Calculated properties

* monoclinic Cs2BaCd2Se4 [#12], +3.6% strain along [100], no Poisson relaxation: BEEF-vdW computed lowest direct band-gap energy E_dir 1.373 eV
* 2H-copper(I) gallium oxide: hybrid DFT (HSE06) computed lowest direct band-gap energy E_dir 3.826 eV; vs lab value: CuGaO2 (Pna21): optical gap 1.47 eV (at an unstated temperature, by diffuse reflectance, on a powder)
* B1 yttrium(III) nitride, +1.5% axial strain in the [001] direction: HISS computed lowest direct band-gap energy E_dir 2.096 eV, strain energy per atom 2.947 meV per atom, uniaxial tensile stress (negative in compression) 4.230 GPa; vs lab value: unstrained YN (Fm-3m): smallest direct gap 1.45 eV (powder, optical absorption edge)
* CrVO4-type indium orthophosphate [#63]: hybrid DFT (HSE06) computed lowest direct band-gap energy E_dir 4.771 eV